Computed values

Q: What does PET-MAD-S 1.6 (machine-learned potential) give for LiNbO3-type ZnGeO3 (space group R3c) (-2% biaxial strain in the (0001) plane)?
A: The energy relative to the unstrained structure is 12.38 meV/atom and the mean in-plane stress σ∥ (positive = tensile) is -10.72 GPa.

Task: estimate the GGA-PBEsol result for W6AlSiC4 (space group #187) (+2% [1-100] uniaxial strain, lateral dimensions fixed).
Answer: mean NN distance 2.227 angstrom, minimum first-shell distance around W 2.094 angstrom and longest W–neighbour distance in the first coordination sphere 2.219 angstrom

Task: estimate the PET-OMAD-S (machine-learned potential) result for TaWN2 (space group P3m1) (-1.6% biaxial strain in the (0001) plane).
Answer: volume 12.0 Å³ per atom

Q: What does HSE06 give for a free-standing 2D crystal of ZrAsBr (remark: doubtful)?
A: The ionization potential is 6.71 eV.

Q: What does r²SCAN+rVV10 give for SnSeO4 (space group #62)?
A: The hole effective mass mh* harmonically averaged over directions is 1.357 mₑ.

Task: estimate the GFN1-xTB (tight binding) result for alpha-tin (space group #227) (under 3 GPa).
Answer: volume 32.9 Å³ per atom
As measured, Sn (Fd-3m) at ambient pressure has a volume of 34.19 Å³/atom (diffraction).

Q: What does LDA give for ordered W0.25Mo0.75N (space group #164)?
A: The E_form is -0.78 eV per atom.

Q: What does GGA-PBE give for NaAgPdH4 (space group #131) (remark: doubtful)?
A: The average electron effective mass is 0.33 mₑ.